At the HISS+SOC level, the (010) surface of orthorhombic Te in P212121 (4.2 Å thick) shows a calculated min. direct gap of 1.549 eV. When bulk Te (hexagonal, P3121) is measured, the band gap is 0.32 eV (electrical conductivity).
At the HSE06@PBE level, the (11-20) surface of CuPt-ordered In2PAs (4.2 Å thick) shows a calculated min. direct gap of 2.340 eV.
At the HISS level, the (001) surface of monoclinic ScGa2AlO6 in C2/c (5.2 Å thick) shows a calculated min. direct gap of 5.325 eV.
According to HISS, the (001) surface of Ca3VN3 in Cmcm (5.0 Å film) has a calculated min. direct gap of 1.889 eV.
At the hybrid DFT (HSE06) level, the (11-20) surface of CsRb3Au4 in R-3m (11.5 Å film) shows a calculated min. direct gap of 1.293 eV.
At the DFT (r2SCAN) level, the (100) surface of orthorhombic Li4CuNCl2 in Immm (3.6 Å thick) shows a calculated min. direct gap of 1.960 eV.
At the DFT (LDA) level, a (100) thin film of Rb2AuCuTe2 (thickness t ≈ 8 Å (ordered-cell indices)) shows a calculated min. direct gap of 1.264 eV.
At the DFT (LDA) level, the (101) surface of tetragonal WO3 in P4/ncc (6.6 Å thick) shows a calculated min. direct gap of 2.182 eV. In the lab, bulk WO3 (P21/c) shows a smallest direct gap of 3.5 eV (direct optical gap, photoelectrochemical).
At the hybrid DFT (HSE06) level, the (110) surface of SrAuBiSe3 in P21/m (10.8 Å film) shows a calculated min. direct gap of 1.108 eV.
At the LDA (VWN) level, a freestanding sheet of rhombohedral GeSe in R-3m (4-layer) shows a calculated min. direct gap of 0.450 eV. When GeSe (Pnma) is measured, the smallest direct gap is 1.52 eV (nanostructure, 4 layers, diffuse reflectance).
At the DFT (PBEsol) level, the (11-20) surface of trigonal InGa3P3Sb in P3m1 (6.0 Å thick) shows a calculated min. direct gap of 0.628 eV.
According to MS0, the (100) surface of BeZn2Te3 in Imm2 (8.4 Å film) has a calculated min. direct gap of 2.450 eV.
At the HISS level, the (010) surface of monoclinic CsAuSe3 in C2/c (13.1 Å thick) shows a calculated min. direct gap of 2.680 eV.
At the hybrid DFT (HSE06) level, rhombohedral CsIF6 in R-3 shows a calculated min. direct gap of 5.415 eV.
At the HSE06+D3 level, a freestanding sheet of trigonal MgI2 in P3m1 (1 ML) shows a calculated min. direct gap of 5.077 eV and a hole effective mass (harmonic mean over directions) of 0.599 m_0.
According to hybrid DFT (HSE06), the (010) surface of monoclinic Mg2AgInSe4 in Cm (4.3 Å thick) has a calculated min. direct gap of 2.826 eV.